Simulation summary

Task: estimate the DFT (r2SCAN) result for rock-salt YSb (space group Fm-3m).
Answer: ν_VRH 0.241, v_L (polycrystal) 4.472 km/s, transverse acoustic velocity v_T in polycrystalline form 2.611 km/s and θ_D from the mean sound velocity 277.5 K

Task: estimate the WC result for potassium oxopentachloromolybdate(V) (K2MoOCl5) (space group I4mm).
Answer: max. atomic spin moment m_s 0.822 μB

Q: What does SevenNet-0 (machine-learned potential) give for PbSnCdSe3 (space group P21/m)?
A: The lowest zone-center optical phonon frequency (negative if imaginary) is 15.83 1/cm.

Task: estimate the DFT-PBEsol result for BaPdBi2 (space group Cmcm).
Answer: calculated density 9.129 g cm⁻³, average nearest-neighbour interatomic distance 2.957 angstrom, unit-cell edge length a 4.975 angstrom, b-axis lattice constant 19.01 angstrom, c-axis length 5.091 angstrom and avg. NN distance at the Pd site (5 neighbors) 2.772 angstrom

Q: What does DFT (r2SCAN) give for silver tetracyanoborate (AgBC4N4) (space group P-43m) (remark: doubtful)?
A: The hole effective mass (harmonic mean over directions) is 4.626 m_0.

Task: estimate the DFT-PBEsol result for La2CoAuC (space group P4/mmm).
Answer: G_VRH 41.24 GPa, E_VRH 109.3 GPa, elastic constant C11 181.7 GPa, elastic constant C12 57.55 GPa, elastic constant C13 46.93 GPa and elastic constant C33 288.1 GPa

Task: estimate the hybrid DFT (HSE06) result for X2-scandium oxyorthosilicate (+0.75% (001) biaxial strain).
Answer: computed lowest direct band-gap energy E_dir 6.332 eV

Task: estimate the DFT-PBEsol result for CaSnTe2 (space group P4/mmm) (remark: doubtful: the gap is so narrow that the bands may be inverted).
Answer: electron effective mass m* 0.08 m_0

Q: What does BEEF-vdW give for ordered MoSe1.5Te0.5 (space group P-1) (P-1 ordering, 41% unlike pairs) (remark: doubtful: it includes the strain energy of another functional's geometry)?
A: The enthalpy of formation is -0.45 eV/atom.

Task: estimate the hybrid DFT (HSE06) result for CrTi2HfN4 (space group Cmmm).
Answer: max. atomic spin moment m_s 2.556 μB

Task: estimate the rev-vdW-DF2 result for 2H-WTe2 (space group P63/mmc) (at 4 GPa).
Answer: cell volume per atom 23.6 A^3/atom

Task: estimate the DFT (r2SCAN) result for MgC2 (space group P42/mnm) (+0.8% biaxial strain in the (001) plane).
Answer: computed band gap 2.90 eV

Q: What does r2SCAN+D3(BJ) give for Ti4AlN3 (space group P63/mmc) (+2% (10-10) biaxial strain)?
A: The cell volume per atom is 11.4 A^3/atom.
As measured, unstrained Ti4AlN3 (P63/mmc) has a volume of 11.33 Å³/atom (diffraction).

Task: estimate the DFT-PBEsol result for WCo4Al5 (space group P4/mmm).
Answer: enthalpy of formation -0.46 eV/atom

Q: What does DFT-PBEsol give for In6AlP5Sb2 (space group R3m) (-2.4% (0001) biaxial strain)?
A: The cell volume per atom is 26.2 A^3/atom.

Task: estimate the GFN1-xTB (tight binding) result for Ge2Si5C (space group P3m1).
Answer: cell volume per atom 19.8 A^3/atom